First-principles data

Q: What does DFT (PBEsol) give for Ag2Al2STeSe2 in C2 (remark: doubtful)?
A: The static dielectric constant κ is 10.

Task: estimate the DFT-LDA result for lead zirconium oxide in R-3 (on the lattice of CaZrO3).
Answer: calculated bandgap 2.7 eV

Q: What does DFT (PBEsol) give for α-SnS in Pnma (-2% uniaxial strain along [001]) (remark: doubtful: it relaxed to a cell whose proportions differ from the given one's by over 8%)?
A: The mean atomic volume is 23 Å^3/atom.
In experiments on unstrained SnS (Pnma), the volume is 24.19 Å³/atom (diffraction).

Q: What does r2SCAN meta-GGA give for RaMgPH in P3m1 (on the lattice of RaMgAsH) (remark: without LO-TO splitting)?
A: The highest-frequency Γ mode without LO–TO splitting is 1023 cm⁻¹.

Q: What does MACE-MPA-0 (machine-learned potential) give for InGa4AlSb6 in P3m1 (-3% uniaxial strain along [11-20])?
A: The mean atomic volume is 30 Å^3/atom.

Q: What does r2SCAN meta-GGA give for Cs2KMoBrF5 in I4mm?
A: The ΔH_f is -2.7 eV per atom.

Task: estimate the DFT (PBEsol) result for Zn5S3SeTe in R3m (+1.5% biaxial strain in the (10-10) plane).
Answer: mean atomic volume 22 Å^3/atom

Task: estimate the SG4 result for cubic inverse perovskite Sr3GeO.
Answer: highest Gamma-point phonon wavenumber of the calculated cell 356.1 cm⁻¹